Computed values

Within PBEsol, the Ni2Pd (001) surface (space group C2/c) (10.5 Å film) is found to have a near-Fermi-level density of states (DOS, window half-width ≈ 0.2 eV) of 1.683 states/eV per atom, a spin polarization near EF of -79.43 % and a largest on-site spin moment of 0.775 μB.

Within PBE+D3(BJ), the hcp Mg (10-10) surface (5.5 Å film) (remark: doubtful: it includes the strain energy of another functional's geometry) is found to have a surface energy γ of 0.83 J m-2. Experimentally, Mg (P63/mmc) has a mean surface energy of 0.79 J/m².

Within PBE+D3(BJ), As substituting for S in HfZrS2Se2 (space group P-3m1) (1 in 8) (remark: doubtful) is found to have an energy of substitution of 2.60 eV.

the C40 Si2V (0001) surface (space group P6_422) (8.4 Å film) was studied in PBEsol, where its computed electronic band gap equals 0.00 eV. In experiments on bulk Si2V (P6222), the band gap is 0 eV (a metal, no gap).

Within PBE+D4, AlSb (space group F-43m) is found to have a bulk elastic modulus of 55 GPa. Experiment gives AlSb (F-43m) a bulk modulus of 57.3 GPa (4-coordinated).

the GaNi2Zn (110) surface (space group P4/mmm) (10.1 Å film) was studied in PBEsol, where its work function φ equals 4.85 eV.

ordered AgSbTe0.5Se1.5 (space group I4/mmm) was studied in r2SCAN, where its mass per unit volume equals 6.947 g/cm^3, its average nearest-neighbor distance ⟨dNN⟩ equals 2.867 angstrom, its lattice parameter a equals 5.792 angstrom, its unit cell dimension c equals 11.74 angstrom, its average nearest-neighbor distance around Te (CN = 6) equals 2.948 angstrom and its average nearest-neighbor distance around Se (CN = 6) equals 2.897 angstrom.

W3TaMo2B2P2 (space group Pm) was studied in PET-OMAD-S (machine-learned potential), where its arithmetic mean of the Voigt and Reuss shear moduli equals 96.20 GPa, its modulus of elasticity (Hill average) equals 257.3 GPa, its ω_max(Γ) of the simulation cell equals 599.8 cm^-1 and its enthalpy of mixing ΔH_mix from the Amm2 end members W3Mo3B2P2 and W3Ta3B2P2 equals 5.676 meV atom⁻¹.

A two-dimensional (2D) nanosheet of PtSe2Te2Ti (space group P3m1) (1 layer) was studied in PBE+D3(BJ), where its near-Fermi-level density of states (DOS, window half-width ≈ 0.2 eV) equals 0.395 states/eV per atom.

MgO3Si (space group Pnma) was studied in rigid-ion Morse (force field), where its volume equals 8.7 Å³/atom. When it is measured, the volume is 8.12 Å³/atom (diffraction).

PdCu5 (space group C2/m) was studied in PBEsol (remark: doubtful: it includes the strain energy of another functional's geometry), where its enthalpy of formation equals -0.04 eV atom⁻¹.

Within PBE, a Cu dopant on a Co site in C15 Co2Ta (space group Fd-3m) (1 in 16) is found to have a lattice parameter a of 6.731 angstrom, an average distance from the impurity site to the 6 nearest atoms of 2.396 angstrom and a relative change in volume per atom of 0.446 %.

Ta4NbMoC6 (space group Cm) was studied in PET-MAD-S 1.6 (machine-learned potential) (remark: doubtful: the cell and its end members may not have kept one structure), where its enthalpy of mixing ΔH_mix from the C2/m end members Ta2MoC3 and Ta2NbC3 equals 2.867 meV atom⁻¹.

A two-dimensional (2D) nanosheet of HgPSe3 (space group C2/c) (1 layer) was studied in HSE06@PBE, where its computed electronic band gap equals 2.21 eV.

the antifluorite Mg2Sn (111) surface (space group Fm-3m) (7.8 Å film) was studied in PBE+D3(BJ) (remark: doubtful: the cell isn't fully relaxed), where its ionization potential equals 3.62 eV.

A neutral Sn monovacancy in GaSnTe2 (space group P4/mmm) (32-atom cell) was studied in r2SCAN, where its average outward breathing displacement of the defect's nearest neighbours equals -0.011 angstrom and its displacement d_max of the most displaced host atom equals 0.061 angstrom.

Within r2SCAN, the cinnabar-type HgSe (10-10) surface (13.5 Å film) is found to have a surface energy γ of 0.32 J m-2.

The (110) surface of Fe3Si (space group Fm-3m) (5.9 Å film) was studied in r2SCAN, where its near-Fermi-level density of states (DOS, window half-width ≈ 0.2 eV) equals 0.718 states/eV per atom, its spin polarization near EF equals -45.71 % and its largest on-site spin moment equals 2.825 μB.

Within PBEsol, HfSn2GeO8 (space group P2/m) is found to have a hole effective mass (harmonic mean over directions) of 1.600 m_e and an enthalpy of mixing ΔH_mix from the P2/m end members HfSn3O8 and HfGe3O8 of 16.03 meV atom⁻¹.

Within rev-vdW-DF2, a two-dimensional (2D) nanosheet of Cl3Cr (space group P3_212) (1 layer) is found to have a total magnetic moment per atom of 0.75 μB/atom.

A sheet of GeSe was studied in HSEsol, where its ionization potential equals 4.59 eV.

Within PBEsol, the alpha-Bi2O3 (010) surface (space group P2_1/c) (16.2 Å film) is found to have an electron affinity of 3.03 eV.

Within PBE, body-centered cubic Mo is found to have a near-Fermi-level density of states (DOS, window half-width ≈ 0.4 eV) of 0.662 states/eV per atom.

Within PBE, PtNi2Cu2Al5 (space group P3m1) is found to have a near-Fermi-level density of states (DOS, window half-width ≈ 0.4 eV) of 0.311 states/eV per atom.

Within r2SCAN+rVV10, SrCaNbTiO6 (space group Pmmm) is found to have a near-Fermi-level density of states (DOS, window half-width ≈ 0.4 eV) of 0.205 states/eV per atom.

Cd2MgSeTe2 (space group Cm) was studied in PBE, where its computed minimum direct band gap equals 1.046 eV.

Within LDA, the SSiZr (100) surface (space group P4/nmm) (5.3 Å film) is found to have a surface energy γ of 2.07 J m-2.

A Sb dopant on a Si site (site 2 of 3) in ordered Zr0.25Ti0.75Si0.75Ge0.25 (space group Pm) (under +2.4% of biaxial strain in the (001) plane (on the ordered crystal's own axes), 16.7% Sb) was studied in PBEsol, where its near-Fermi-level density of states (DOS, window half-width ≈ 0.4 eV) equals 0.527 states/eV per atom.

the corundum-type Ga2O3 (0001) surface (9.1 Å film) was studied in LDA, where its electron affinity equals 4.65 eV. Experimentally, Ga2O3 (β) has an electron affinity of 4 eV (bulk).

ordered Sc0.625Al0.25In0.125N (space group Cmm2) was studied in B3LYP, where its computed electronic band gap equals 2.61 eV.

the cubic CsI (110) surface (13.2 Å film) was studied in HSE06@PBE, where its electron affinity equals 1.38 eV. Experiment gives CsI (Pm-3m) an electron affinity of 0.1 eV.

Ge substituting for Sn in SnSi4C5 (space group R3m) (1 in 4) was studied in PBE (remark: doubtful), where its energy of substitution equals -1.83 eV.